Computed values

Q: What does PBEsol give for CaCoRuGe2 in I-4m2?
A: The D(E) averaged from about 0.2 eV below to about 0.2 eV above EF is 0.593 states/eV per atom.

Task: estimate the MACE-MPA-0 (machine-learned potential) result for Y3P2 in R-3m.
Answer: average volume per atom 26.1 A^3/atom

Q: What does PET-OMat-S (machine-learned potential) give for V2CrMo in P4/mmm, no. 123?
A: The VRH shear modulus G is 46.63 GPa, the Hill Young's modulus EH is 130.5 GPa, the C11 is 275.6 GPa, the C12 is 218.8 GPa, the C13 is 151.0 GPa and the C33 is 348.9 GPa.

Q: What does rMS-RPBEl give for TiCr3C2N2 in C2/m?
A: The D(E) averaged from about 0.2 eV below to about 0.2 eV above EF is 0.388 states/eV per atom.

Q: What does PBEsol give for NbRu4Al in F-43m?
A: The average volume per atom is 14.9 A^3/atom.

Q: What does DSH give for Li2N2C2SO in Pm, no. 6?
A: The calculated energy gap is 7.27 eV.

Task: estimate the HSE06 result for Y2AuMg in Fm-3m, no. 225 (-1% biaxial strain parallel to (111)).
Answer: calculated energy gap 0.00 eV

In experiments on La2Sn2O7 (Fd-3m), a = 10.711 Å (single crystal, single-crystal X-ray diffraction).
Q: What does HSE06 give for lanthanum stannate pyrochlore?
A: The cell parameter a is 10.70 Å, the ρ_calc is 6.795 g/cm³, the average nearest-neighbor distance is 2.143 Å, the shortest bond length from Sn to its first coordination sphere is 2.077 Å and the maximum first-shell bond length around tin is 2.077 Å.

Task: estimate the r²SCAN result for TaRuGe in P-6m2.
Answer: B0 237 GPa

Measurements on CoPt3 (Pm-3m) find a volume of 14.06 Å³/atom (diffraction).
Task: estimate the EAM (force field) result for CoPt3 in Pm-3m.
Answer: average volume per atom 13.9 A^3/atom

Q: What does BEEF-vdW give for Pb3Zn3S4Te2 in P3m1, no. 156?
A: The calculated energy gap is 0.18 eV.

Task: estimate the r²SCAN+D3(BJ) result for C16H11ClO in P1 (-0.5% biaxial strain in the (001) plane).
Answer: maximum first-shell bond length around chlorine 1.735 Å and out-of-plane strain normal to (001) 0.447 %

Q: What does LDA give for Mo2W2S7Te in P3m1, no. 156 (+1.6% [11-20] uniaxial strain)?
A: The calculated minimum direct band gap is 1.042 eV.

Task: estimate the rev-vdW-DF2 result for Pb2SSe in P4mm, no. 99 (remark: doubtful: the gap is so narrow that the bands may be inverted).
Answer: average electron effective mass 0.19 m_e

Task: estimate the LDA result for MnCo3Ga2 in P-3m1, no. 164 (at 3 GPa).
Answer: D(E) averaged from about 0.4 eV below to about 0.4 eV above EF 0.700 states/eV per atom, electron spin polarization in an energy window around EF 37.99 % and maximum site-projected spin moment 2.683 Bohr magnetons

Task: estimate the HSE06 result for cesium bromodichloride (CsBrCl2) in P63/mmc, no. 194 (+2% biaxial strain parallel to (0001)) (remark: doubtful).
Answer: direction-averaged hole mass mh (harmonic mean) 2.485 m_e

Q: What does LDA give for MnZrO3 in R3c, no. 161 (+0.75% biaxial strain parallel to (0001))?
A: The net spin moment is 0.00 μB per atom.

Q: What does PET-MAD-S 1.6 (machine-learned potential) give for MgLi2GeSe4 in I-42m, no. 121?
A: The average volume per atom is 24.1 A^3/atom.

Q: What does PET-OMat-S (machine-learned potential) give for Mg3Y2Co2 in Cmmm, no. 65 (remark: without LO-TO splitting)?
A: The top zone-centre optical mode is 246 1/cm.

Task: estimate the r²SCAN result for Nb6WSi in Pm-3, no. 200 (same cell size and shape as V6WSi).
Answer: average nearest-neighbor distance 2.442 Å and mean bond length between the Nb site and its 14 nearest neighbours 2.765 Å

Q: What does WC give for Ni5GeSi in P4/mmm (remark: doubtful: it includes the strain energy of another functional's geometry)?
A: The ΔHf is -0.38 eV atom⁻¹.

Task: estimate the rev-vdW-DF2 result for TaSn2SSe5 in P3m1 (-1.5% biaxial strain in the (0001) plane).
Answer: average volume per atom 23.8 A^3/atom

Q: What does HSE06 give for Pb3HgZn3S7 in R3m, no. 160?
A: The ρ_calc is 5.550 g/cm³, the average nearest-neighbor distance is 2.504 Å, the cell parameter a is 3.991 Å, the cell length c is 80.86 Å and the mean bond length between the Pb site and its 4 nearest neighbours is 2.859 Å.

Task: estimate the PBEsol result for Co5PdAl6 in Cmmm (+1.5% uniaxial strain along [010]).
Answer: cell parameter a 4.059 Å, cell length b 12.31 Å, cell length c 5.682 Å, ρ_calc 6.589 g/cm³, average nearest-neighbor distance 2.452 Å and shortest bond length from Al to its first coordination sphere 2.437 Å

Q: What does WC give for UBi in Pm-3m?
A: The net spin moment is 1.45 μB per atom.

Q: What does mTASK give for Ta2Co in I4/mcm, no. 140 (-3% [110] uniaxial strain) (remark: doubtful: the average over energy may be far from the value at the Fermi level itself, and can even change the other way)?
A: The D(E) averaged from about 0.2 eV below to about 0.2 eV above EF is 0.758 states/eV per atom.

Q: What does LDA give for TiPt2S5Se in Cm (+1.5% uniaxial strain along [100])?
A: The calculated energy gap is 0.51 eV.

Q: What does rev-vdW-DF2 give for H2Ca2O3 in P-3m1, no. 164 (-0.8% [11-20] uniaxial strain)?
A: The median optical transition energy is 9.515 eV, the E_strained − E_unstrained is 0.349 meV/atom and the uniaxial stress (+ tensile, − compressive) is -0.912 GPa.

Task: estimate the r²SCAN+rVV10 result for VSn2S2Se4 in C2/m, no. 12 (same cell size and shape as TaSn2S2Se4).
Answer: D(E) averaged from about 0.2 eV below to about 0.2 eV above EF 0.454 states/eV per atom, electron spin polarization in an energy window around EF 74.93 % and maximum site-projected spin moment 1.464 Bohr magnetons

Q: What does HSE06 give for SnSi2O6 in C222 (P2 order with 33% unlike pairs) (remark: doubtful: a label or description may not fit the structure that was computed)?
A: The calculated energy gap is 4.57 eV.

Task: estimate the rev-vdW-DF2 result for MnFeS2 in P-4m2, no. 115 (remark: doubtful).
Answer: lowest zone-center optical phonon frequency (negative if imaginary) 201.8 1/cm

Q: What does HSE06 give for K3Au2Br5 in I4/mmm, no. 139?
A: The calculated minimum direct band gap is 2.312 eV.